crystal  space group  system  functional  remark  result  measured
tetragonal Sc4FeAl3(110)  P4/mmm, tetragonal  6.8 Å thick  r2SCAN  doubtful: it includes the strain energy of another functional's geometry  surface formation energy 1.7 J/m²  -
tetragonal CaHgGe  P4/nmm, tetragonal  -  SG4  -  average DOS within approximately ±0.4 eV of the Fermi level 0.322 states/eV per atom  -
Ti10ON  P-1  -  r2SCAN  -  formation energy -0.9 eV/atom  -
NbW4CrN6  P-6m2  neutral N vacancy (next to 6 W), 48-atom cell  OFR2  not the ground state; doubtful: the cells may differ in a second way, such as a distortion that only some of them made, so their differences needn't come from the stated change  average DOS within approximately ±0.4 eV of the Fermi level 0.453 states/eV per atom; DOS spin polarization near EF 21.59 %; total spin magnetic moment of the cell 8.566 Bohr magnetons; highest spin moment of any atom 2.075 Bohr magnetons  -
rhombohedral Hf2Ti2Cr3N7  R3m, rhombohedral  arsenic substituting for nitrogen (site 6 of 7), 14.3% As-doped  BLYP  -  average DOS within approximately ±0.4 eV of the Fermi level 0.421 states/eV per atom; DOS spin polarization near EF -18.66 %; total spin magnetic moment of the cell 4.963 Bohr magnetons; highest spin moment of any atom 2.336 Bohr magnetons  -
orthorhombic Cu2CdSiS2Se2  Fmm2, orthorhombic  -  PBEsol  -  calculated largest energy gap near the Fermi level 0.730 eV; calculated HOMO-LUMO gap 0.730 eV  -
triclinic TaMoS4  P1, triclinic  neutral sulfur-site vacancy (site 4 of 4), 36 atoms per supercell, pure elements as reference  r²SCAN+D3(BJ)  -  E_f 3.1 eV  -
stannite AZTS  -  tellurium substituting for sulfur, 1 of 16 replaced  HSE06  -  calculated largest energy gap near the Fermi level 0.983 eV; calculated HOMO-LUMO gap 0.983 eV  -
Sn2Se3S  -  sheet  PBEsol  -  ionisation energy 6.1 eV  -
Ga3TeSeS  Cm  sheet, 2 layers  HISS+SOC  -  calculated minimum vertical band gap 2.171 eV; hole effective mass mh* harmonically averaged over directions 0.234 m_0  -
monoclinic In6AlP3As4  Cm, monoclinic  silicon substituting for arsenic (site 4 of 4), 1 of 12 replaced  MS1  doubtful: it includes the strain energy of another functional's geometry  substitution energy E_sub 1.3 eV  -
stannite Cu2CdSiTe4  I-42m  Ge substituting for Te, 25% Ge  TASK  -  calculated largest energy gap near the Fermi level 0.483 eV; calculated HOMO-LUMO gap 0.000 eV  -
rhombohedral Al6C3N2  R-3m, rhombohedral  titanium substituting for aluminum (next to 1 N), 1 of 24 replaced  vdW-DF-cx  -  total spin magnetic moment of the cell 0.926 Bohr magnetons; highest spin moment of any atom 0.603 Bohr magnetons  -
monoclinic BeCu3Se2Te2  C2, monoclinic  -  HSE06  -  average DOS within approximately ±0.4 eV of the Fermi level 0.463 states/eV per atom  -
monoclinic SrCaCr2O8  C2/m, monoclinic  -  HSE06  -  alloy formation enthalpy from the Imma parent compounds CaCrO4 and SrCrO4 0.335 meV per atom  -
cubic TiVWMn  F-43m, cubic  -  r2SCAN  -  lattice parameter a 6.035 angstrom  -
monoclinic Nb5C2(110)  C2/c, monoclinic  10.0 Å thick  r2SCAN  -  average nearest-neighbor distance 2.137 angstrom; film thickness measured between the outermost atomic centers 9.036 angstrom; shortest interatomic distance 2.058 angstrom  -
AgCuSn  I4/mmm  -  PET-OMAD-S (machine-learned potential)  -  V/N 18 Å³/atom  -
hexagonal Zn2In3  P6_3/mmc, hexagonal  mercury substituting for indium (10-fold site), 1 of 18 replaced  LDA  doubtful: it includes the strain energy of another functional's geometry  substitution energy E_sub 0.0 eV  -
monoclinic Y3GeTe2(010)  C2/m, monoclinic  19.0 Å thick  HSE06  doubtful: it includes the strain energy of another functional's geometry  surface formation energy 1.4 J/m²  -
Bi2OS2  Cmc21  Pb substituting for Bi (3-fold site), 1 in 12  HSE06  -  calculated largest energy gap near the Fermi level 1.944 eV; calculated HOMO-LUMO gap 0.000 eV  undoped Bi2OS2 (tetragonal layered, CeOBiS2 type, P4/nmm): band gap = 0.99 eV (powder, diffuse reflectance)
monoclinic CaPd6Cu6  C2/m, monoclinic  neutral copper-site vacancy (site 1 of 2), 26-atom supercell  HSE06  doubtful: the average over energy may be far from the value at the Fermi level itself, and can even change the other way  average DOS within approximately ±0.4 eV of the Fermi level 0.222 states/eV per atom  -
rhombohedral Mg4RhPd2Ag  R-3m, rhombohedral  neutral palladium-site vacancy, 32-atom supercell  HSE06  -  average DOS within approximately ±0.4 eV of the Fermi level 0.328 states/eV per atom  -
hexagonal IrCo6Pt  P-6m2, hexagonal  neutral interstitial nitrogen atom, 24-atom supercell  PBEsol  doubtful  total spin magnetic moment of the cell 30.26 Bohr magnetons  -
tetragonal Ni2AuIn  P4/mmm, tetragonal  neutral indium antisite on the gold site, 32-atom supercell  HSE06  doubtful: the average over energy may be far from the value at the Fermi level itself, and can even change the other way  average DOS within approximately ±0.4 eV of the Fermi level 0.270 states/eV per atom  -
hexagonal Ho2Fe6BC3  P-6m2, hexagonal  -  PET-OMat-S (machine-learned potential)  -  transverse elastic wave velocity in the polycrystal 3.792 km s⁻¹; elastic-constant Debye temperature TD 575.4 K  -
tetragonal Ti2WSi2  P4/mbm, tetragonal  neutral silicon-site vacancy, 30-atom supercell  HISS  -  average DOS within approximately ±0.4 eV of the Fermi level 0.331 states/eV per atom  -
rhombohedral Nb3Mo3CuAl  R3, rhombohedral  gold substituting for copper, 1 of 4 replaced  r2SCAN  -  substitution energy E_sub -0.6 eV  -
orthorhombic YGeBi(001)  Cmcm, orthorhombic  8.3 Å thick  HSE06  -  average DOS within approximately ±0.2 eV of the Fermi level 0.317 states/eV per atom  -
tetragonal Li2BaAs2(100)  I4/mmm, tetragonal  9.0 Å thick  r2SCAN  -  ionisation energy 2.9 eV  -
monoclinic Ag2Ga2STe3  C2, monoclinic  arsenic substituting for tellurium (site 1 of 2), 1 of 12 replaced  optPBE-vdW  doubtful: the moment doesn't fit the electron count, so bands are partly filled on this k-mesh  total spin magnetic moment of the cell 0.889 Bohr magnetons; highest spin moment of any atom 0.182 Bohr magnetons  -
monoclinic CaZnTeO5  C2/c, monoclinic  -  MACE-MPA-0 (machine-learned potential)  -  lowest zone-center optical phonon frequency (negative if imaginary) 31.68 cm^-1  -